rhombohedral GaBAs₂ (space group R3m)
functional: DFT-PBEsol
calculated bandgap energy: 0.24 eV

TaPd2 (space group Cmcm)
functional: DFT-HSE06
remark: doubtful
calculated bandgap energy: 0.00 eV

monoclinic BaSr₄N₂S₂ (space group C2/m)
functional: PBEsol0
calculated bandgap energy: 2.35 eV

trigonal ordered Mg₀.₂₅Zn₀.₇₅S (space group P3m1)
functional: DFT-PBEsol
calculated bandgap energy: 2.22 eV
experiment: Mg0.25Zn0.75S (alloy, P63mc): band gap = 3.95 eV (film, 300 K, optical transmission)

tetragonal B₇NSb₆ (space group I4̄m2)
functional: DFT-HSE06
remark: doubtful
calculated bandgap energy: 0.30 eV

orthorhombic CuAlO₂ (space group Pna2₁)
functional: M06-SX
calculated bandgap energy: 2.47 eV

rhombohedral ordered In₀.₅Ga₀.₅As₀.₂₅P₀.₇₅ (space group R3m)
functional: WC
calculated bandgap energy: 0.00 eV

orthorhombic Ta₂Al₃ (space group Fdd2)
functional: HISS+SOC
calculated bandgap energy: 0.00 eV

BaCaOsO6 (space group P3)
functional: optB86b-vdW
calculated bandgap energy: 1.04 eV

Ba2IrO4 (space group I4/mmm), +3.6% shear strain between [100] and [001]
functional: optB88-vdW
calculated bandgap energy: 0.00 eV
experiment: Ba2IrO4 (I4/mmm): band gap = 0.11 eV (film, 295 K, optical absorption edge)

AgAlO2 (space group P63/mmc)
functional: DD-PBE0
calculated bandgap energy: 2.90 eV
experiment: AgAlO2 (Pna21): band gap = 2.95 eV (powder)

orthorhombic Hf₂ZrN (space group Cmmm), +2.4% uniaxial strain along [010]
functional: rMS-RPBEl
calculated bandgap energy: 0.00 eV

Mg5S4Te (space group I-4m2)
functional: HISS
calculated bandgap energy: 2.90 eV

hexagonal C₆N₆O₃ (space group P6₃/m)
functional: DD-r2SCANH
calculated bandgap energy: 5.17 eV

tetragonal VCuPd₂ (space group I4̄m2)
functional: PBEsol+DMFT
calculated bandgap energy: 0.00 eV

orthorhombic MnReGa₂Si₂ (space group Imma)
functional: DFT-HSE06
calculated bandgap energy: 1.69 eV

tetragonal NiPt₅Fe₂ (space group I4/mmm), -3.6% biaxial strain in the (001) plane
functional: PBEsol+DMFT
calculated bandgap energy: 0.00 eV

tetragonal NiCuS₂ (space group P4̄m2)
functional: DFT (LDA)
calculated bandgap energy: 0.00 eV

InVO4 (space group Cmcm), -1.5% biaxial strain in the (100) plane
functional: PBEsol+DMFT
calculated bandgap energy: 3.89 eV

tetragonal SnO
functional: v2-sregTM
calculated bandgap energy: 0.00 eV
experiment: band gap = 0.7 eV (indirect, optical absorption)

orthorhombic HgO, -1% biaxial strain in the (001) plane
functional: evGW0@r2SCAN
calculated bandgap energy: 2.86 eV
experiment: unstrained HgO (Pnma): band gap = 1.9 eV (powder)

monoclinic Bi₃SbO₂Se₄ (space group Cm)
functional: DFT-HSE06
calculated bandgap energy: 1.58 eV

trigonal ordered Mg₀.₃₇₅Hg₀.₆₂₅S₀.₆₂₅Te₀.₃₇₅ (space group P3m1)
functional: DFT-HSE06
calculated bandgap energy: 0.00 eV

monoclinic Fe₂O₅ (space group C2/m)
functional: DFT-HSE06
remark: not the ground state
calculated bandgap energy: 0.00 eV

Ti4AlSn (space group C2/m)
functional: DFT-HSE06
calculated bandgap energy: 0.00 eV

V5Pd (space group Cmmm), at 1.5 GPa
functional: r2SCAN+SOC
calculated bandgap energy: 0.00 eV

monoclinic Ca₂ReNi₂ (space group C2/m)
functional: DFT-r2SCAN
calculated bandgap energy: 0.00 eV

trigonal GeSi₅ (space group P3m1), -1.5% biaxial strain in the (0001) plane
functional: SCAN+rVV10
calculated bandgap energy: 0.60 eV

rhombohedral ScAuTe₂ (space group R3̄m)
functional: BEEF-vdW
calculated bandgap energy: 0.32 eV

trigonal Al₃PSb₂ (space group P3m1), at 3 GPa
functional: DFT-HSE06
calculated bandgap energy: 1.11 eV

orthorhombic Ba₂PtAu (space group Amm2)
functional: HSE12s
calculated bandgap energy: 0.00 eV

orthorhombic NbTaCo (space group Imma), on the lattice of NbTaV
functional: DFT-r2SCAN
calculated bandgap energy: 0.00 eV